Task: estimate the PBEsol+SOC result for SrVF6 (R-3m, #166) (remark: doubtful: the gap is so narrow that the bands may be crossed or inverted).
Answer: calculated band gap 0.02 eV

Q: What does GW (G₀W₀@r²SCAN) give for BaSiN2 (I-42d, #122)?
A: The calculated band gap is 3.25 eV.
In the lab, BaSiN2 (Cmce) shows a band gap of 4.1 eV (powder, diffuse reflectance).

Task: estimate the TM result for CaMg2Cd2 (I4/mmm).
Answer: calculated band gap 0.00 eV

Q: What does OFR2 give for LaNiZnAl (R3m, #160)?
A: The calculated band gap is 0.00 eV.

Q: What does DFT (r2SCAN) give for TaW2Mo5 (I4/mmm, #139)?
A: The calculated band gap is 0.00 eV.

Task: estimate the r²SCAN+D3(BJ) result for SrMgS2O8 (P-3m1, #164).
Answer: calculated band gap 6.57 eV

Task: estimate the DD-r²SCANH result for CdMg4S4Se (I-4m2, #119) ((110) plane strained biaxially by -4.5%, remaining dimensions unchanged).
Answer: calculated band gap 4.90 eV

Q: What does HSE06+D3 give for InSbS4 (P2/m, #10)?
A: The calculated band gap is 1.27 eV.

Q: What does hybrid DFT (HSE06) give for BeCdSe2 (P-4m2) (+1% biaxial strain in the (001) plane)?
A: The calculated band gap is 2.51 eV.

Task: estimate the r²SCAN+rVV10+SOC result for SrCuZn2Sn (Imm2, #44) (fixed SrAuZn2Sn cell).
Answer: calculated band gap 0.00 eV

Task: estimate the r²SCAN+D3(BJ) result for HfSn4S3Se7 (P3m1, #156).
Answer: calculated band gap 0.50 eV

Task: estimate the DFT (LDA) result for HfSnO4 (Cmmm, #65) (pressurized to 9 GPa).
Answer: calculated band gap 2.54 eV

Q: What does hybrid DFT (HSE06) give for AuSbO4 (I-4)?
A: The calculated band gap is 3.38 eV.

Task: estimate the HSE06+D3(BJ) result for Ti3S2Se4 (P3m1) (+0.5% biaxial strain in the (0001) plane).
Answer: calculated band gap 0.00 eV

Task: estimate the hybrid DFT (HSE06) result for Cd2MnI5Cl (Cm, #8) (+3% [100] uniaxial strain).
Answer: calculated band gap 3.03 eV

Q: What does hybrid DFT (HSE06) give for PdPtAg2 (F222, #22)?
A: The calculated band gap is 0.00 eV.

Task: estimate the hybrid DFT (HSE06) result for Be3HgTe4 (P-43m, #215) (biaxially strained by -1.5% in the (110) plane).
Answer: calculated band gap 1.67 eV

Q: What does hybrid DFT (HSE06) give for InSb3Se4Te2 (R3m, #160)?
A: The calculated band gap is 0.60 eV.

Q: What does hybrid DFT (HSE06) give for In4Al2PAs5 (P3m1, #156)?
A: The calculated band gap is 1.05 eV.

Task: estimate the DFT (r2SCAN) result for HfNbTa2Ge2 (Cmcm, #63).
Answer: calculated band gap 0.00 eV

Q: What does GW (G₀W₀@r²SCAN) give for GeAs2Te4 (R-3m, #166) (biaxially strained by +1.2% in the (0001) plane) (remark: doubtful)?
A: The calculated band gap is 0.35 eV.

Task: estimate the hybrid DFT (HSE06) result for PtNi5 (P-6m2, #187) (remark: doubtful: the cell isn't fully relaxed).
Answer: calculated band gap 0.00 eV

Task: estimate the hybrid DFT (HSE06) result for Ga2AlAs3 (I-4m2, #119) (biaxially strained by +2% in the (001) plane).
Answer: calculated band gap 1.44 eV

Q: What does evGW0@PBEsol give for Cu2CdGeSeS3 (P1, #1)?
A: The calculated band gap is 0.99 eV.